## Cd1 Se1 (space group #11), external pressure of 1.5 GPa
DFT (LDA) results
remark: doubtful: the gap is so narrow that the bands may be crossed or inverted
calculated smallest direct gap: 0.136 eV
lab value: Cd1 Se1 (P63mc) at ambient pressure: band gap 1.74 eV (300 K)

## B1 Cl2 O3 Rb1 Zn2 (space group #155)
DFT-HSE06 results
calculated smallest direct gap: 5.972 eV

## O2 Si1 (space group #4)
N12-SX results
calculated smallest direct gap: 7.699 eV
lab value: O2 Si1 (P42/mnm): optical gap 8.75 eV (single crystal, 290 K, optical absorption threshold)

## H1 I2 La1 (space group #194)
HSE12s results
calculated smallest direct gap: 3.976 eV

## c-BP, -3.6% strain along [001], no Poisson relaxation
r2SCANh results
calculated smallest direct gap: 3.912 eV
ΔE vs. the undeformed cell: 18.18 meV atom⁻¹
stress along the uniaxial loading direction (positive for tension): -13.89 GPa
lab value: BP (F-43m): smallest direct gap 4.25 eV (film, photo- and electroreflectance)

## La1 O4 V1 (space group #50)
r2SCAN+rVV10 results
calculated smallest direct gap: 2.916 eV

## Ac4 N2 S3 (space group #12)
AM05 results
calculated smallest direct gap: 1.337 eV

## calcite CaCO3 (space group R-3c), +1.5% biaxial strain in the (10-10) plane
MN12-SX results
calculated smallest direct gap: 7.292 eV

## Al1 In2 P1 Sb2 (space group #8)
DFT-HSE06 results
calculated smallest direct gap: 0.938 eV

## Ba3 In1 N3 (space group #176), keeping the Ba3GaN3 lattice
DFT-HSE06 results
calculated smallest direct gap: 1.251 eV

## Al4 As1 P3 (space group #160), external pressure of 4 GPa
DFT-r2SCAN results
calculated smallest direct gap: 2.560 eV

## Pb6 S1 Se5 (space group #12), +1% equibiaxial strain in (100), other strain components zero
DFT-r2SCAN results
calculated smallest direct gap: 0.727 eV

## Cd3 Hg2 S4 Te1 (space group #44), +1.5% biaxial strain parallel to (100)
HISS+SOC results
calculated smallest direct gap: 0.794 eV
ΔE vs. the undeformed cell: 3.498 meV atom⁻¹
mean in-plane normal stress in the tension-positive convention: 1.394 GPa

## zinc-blende BeS (space group F-43m), -1.5% biaxial strain in the (111) plane
GW (G0W0@r2SCAN) results
calculated smallest direct gap: 7.285 eV

## Ca2SnSe3 (space group P-3m1), on the lattice of Ca2SnS3
DFT-PBEsol results
calculated smallest direct gap: 1.054 eV

## Al1 As1 B2 P2 (space group #119), +1% biaxial strain parallel to (001)
evGW0@r2SCAN results
calculated smallest direct gap: 1.654 eV

## Hg2 Mg1 Pb1 S4 (space group #8), keeping the MgCdHg2S4 lattice
HISS results
calculated smallest direct gap: 2.323 eV

## chalcopyrite CdSnP2, [110], [001] shear strain component = +1.5%
TASK results
calculated smallest direct gap: 1.369 eV
lab value: unstrained CdSnP2 (chalcopyrite, I-42d): band gap 1.17 eV (direct, lowest interband transition A)

## Ag1 Ba2 Cd2 Cu1 S5 (space group #8), +2.25% equibiaxial strain in (001), other strain components zero
DFT-PBEsol results
calculated smallest direct gap: 0.887 eV

## half-Heusler TiCoAs, external pressure of 8 GPa
DFT-HSE06 results
calculated smallest direct gap: 2.825 eV

## Y5InN6 (space group P2/m), +2.4% biaxial strain in the (010) plane
evGW0@r2SCAN results
calculated smallest direct gap: 1.181 eV

## Ba1 Ca2 Te3 (space group #164), keeping the Ca2PbTe3 lattice
mTASK results
calculated smallest direct gap: 3.655 eV

## AgBC4N4 (space group P-43m), +0.75% uniaxial strain along [111]
DFT-HSE06 results
calculated smallest direct gap: 6.088 eV

## GeSiC2 (space group P-6m2), at 4.5 GPa
r2SCANh results
calculated smallest direct gap: 2.300 eV

## Ba2 S4 Sr1 Zn1 (space group #65)
RS-DDH results
calculated smallest direct gap: 2.535 eV

## As1 Ni1 Sc1 (space group #216)
DFT-HSE06 results
calculated smallest direct gap: 1.684 eV
hole effective mass (harmonic mean over directions): 0.232 m_e

## wurtz-kesterite Ag2ZnSiS4, -3% strain along [001], no Poisson relaxation
DFT-HSE06 results
calculated smallest direct gap: 3.143 eV
ΔE vs. the undeformed cell: 5.497 meV atom⁻¹
stress along the uniaxial loading direction (positive for tension): -2.777 GPa
lab value: unstrained Ag2ZnSiS4 (monoclinic, Pc): band gap 3.28 eV (direct)

## Au2 Cs2 Hf1 S1 Se3 (space group #1)
ωB97X results
calculated smallest direct gap: 6.662 eV

## As1 B3 P1 Sb1 (space group #156), +1.6% strain along [0001], no Poisson relaxation
sX-LDA results
calculated smallest direct gap: 1.900 eV

## Co3 Cs2 K1 Se6 (space group #12), +2.4% equibiaxial strain in (100), other strain components zero
B1WC results
calculated smallest direct gap: 1.812 eV

## Br6 K1 V1 (space group #12)
DFT-HSE06 results
calculated smallest direct gap: 1.409 eV

## In1 N6 Sc2 Y3 (space group #12), under uniaxial strain of +3.6% in the [010] direction
TPSSh results
calculated smallest direct gap: 1.336 eV